Simulation summary

Within r²SCAN, Ti3N (R-3c) is found to have a net spin moment of 0.00 μB per atom.
K2NiF4-type Ba2SnO4 was studied in HSE06 with spin-orbit coupling where it matters, over all directions, where its electron effective mass m* equals 0.39 m_0.
Bi2W2O9 (Pbcn) was studied in r²SCAN, where its modulus of elasticity in shear equals 52 GPa and its Young's modulus equals 125 GPa.
AlNbO4 (Pbcn) was studied in G0W0@r²SCAN, where its calculated direct–fundamental quasiparticle gap difference (G₀W₀, electron–hole interaction neglected) equals 0.20 eV.
Within QSGW with the vertex, Be2PH (Pm) is found to have a bandgap Eg (QSGW + vertex) of 3.54 eV and a smallest direct gap in vertex-corrected quasiparticle self-consistent GW of 3.56 eV.
Within r²SCAN+rVV10, Ta2BS (P6_3/mmc) is found to have a ρ_calc of 12.07 g/cm3, an energy relative to the most stable decomposition products of 14 meV per atom, an E_coh per atom of 7.48 eV/atom and a total density of states (TDOS) at EF of 0.28 per eV per atom.
Within r²SCAN, GeSeS (P2_1/c) is found to have a bulk modulus K of 9 GPa.
Within r²SCAN, CeAsS (Pnma) (remark: the magnetic order is undecided) is found to have a net spin moment of 0.00 μB per atom.
Cu2Cd2In(01-12) (P-3m1) was studied in r²SCAN, where its WF equals 4.20 eV.
Within G0W0@r²SCAN, NaMgAs (P4/nmm) is found to have a one-shot GW band gap of 2.39 eV.
Within r²SCAN, Zr3Ru4In(211) (Im-3m) is found to have a γ_surf of 2.41 J/m2.
Within r²SCAN+rVV10, cubic La2O3 (Ia-3) is found to have an E_surf of the energetically most favourable (001) termination of 1.444 J/m2.
In experiments on Mg0.25Zn0.75Te (alloy, F-43m), the band gap is 2.4 eV (UV-vis-NIR transmittance). ordered Mg0.25Zn0.75Te (I-42m) was studied in r²SCAN+rVV10, where its calculated Eg equals 2.01 eV.
Within r²SCAN+U+rVV10, CuTiF6(010) (P-1) is found to have an ionization potential of 9.14 eV.
A neutral selenium vacancy in Mg2CdSe3 (C2/m) (Se-rich limit) was studied in r²SCAN+rVV10, where its E_f equals 3.01 eV.
Sc2SiS (R-3m) was studied in r²SCAN, where its E_f equals -1.42 eV/atom.
Co2FeGa(110) (Fm-3m) was studied in r²SCAN, where its r2SCAN molecular adsorption energy of NH3 equals -0.67 eV.
Within HSEsol, BaCuSe2 (P2_1/c) is found to have an E_f of -1.25 eV/atom.
Within G0W0 with spin-orbit coupling, Ag2HgGeTe2S2 (C2) is found to have a calculated Eg of 0.73 eV.
Within a fit to the RPA's screening (on r²SCAN's bands), Bi3InSi6O18 (P3) is found to have a range-separation parameter of 1.34 Å⁻¹.
Within r²SCAN, U3TiSn5 (P63/mcm) is found to have an atomic volume of 25.2 Å³ per atom.
Mo2Fe3Si (P6_3/mmc) was studied in r²SCAN, where its ρ_calc equals 8.44 g/cm3, its energy relative to the most stable decomposition products equals 23 meV per atom, its E_coh per atom equals 5.17 eV/atom and its total density of states (TDOS) at EF equals 0.50 per eV per atom.
Ca2CuGa (P2_1/m) was studied in r²SCAN+rVV10, where its atomic volume equals 24.8 Å³ per atom.
La2Sc2O5 (Imma) was studied in r²SCAN, where its E_f equals -3.46 eV/atom.